DFT results

compound	symmetry	case	measured	functional	remark	atomic volume [Å3/atom]
CsPbBrCl₂ perovskite	P4/mmm	-	-	r²SCAN	-	38.2
TaHf₇Si₈	Pmmm	-	-	PET-OMAD-S (machine-learned potential)	-	17.0
aluminum niobate (AlNbO₄)	Cmmm	-	-	r²SCAN	-	10.5
Sc2ZnSi	P4/mmm	-	-	PET-OMAD-S (machine-learned potential)	doubtful: it relaxed to a cell whose proportions differ from the given one's by over 8%	17.4
SrPbLa4O8	Amm2	-	-	MACE-MPA-0 (machine-learned potential)	-	17.9
NbSn₂S₆	P3̄m1	-	-	PBE+D3(BJ)	-	21.0
NaCrSe2	R-3m	+1% biaxial strain in the (0001) plane	unstrained NaCrSe2 (R-3m): volume = 20.50 Å³/atom (300 K, diffraction)	MACE-MPA-0 (machine-learned potential)	-	21.6
Bi2Te3-type indium(III) telluride	R3̄m	-	In2Te3 (F-43m): volume = 35.18 Å³/atom (diffraction)	PBE+D3(BJ)	-	30.0
GaTaGe₂	P6₃mc	-	-	r²SCAN	-	19.2
BiFe₂AlO₆	R3	(0001) biaxial strain, ε = -2.4%	-	GGA-PBE	-	11.0
VHfZrNbO8	I-4	at 4.5 GPa	-	r²SCAN+D3(BJ)	-	10.5
Nb₃AsP₂	Cm	(001) biaxial strain, ε = +1.5%	-	GGA-PBE	-	16.8
Ag3Pb3AuSb	Pmm2	-	-	GGA-PBEsol	-	23.8
AlCl3	C2/m	-1% biaxial strain in the (001) plane	unstrained AlCl3 (C2/m): volume = 22.09 Å³/atom (diffraction)	revPBE+D3(BJ)	-	21.1
HgZn₂Te₃	P3m1	-	-	GGA-PBEsol	-	30.1
Cd4HgS5	Imm2	+1% biaxial strain in the (001) plane	-	GGA-PBEsol	-	24.9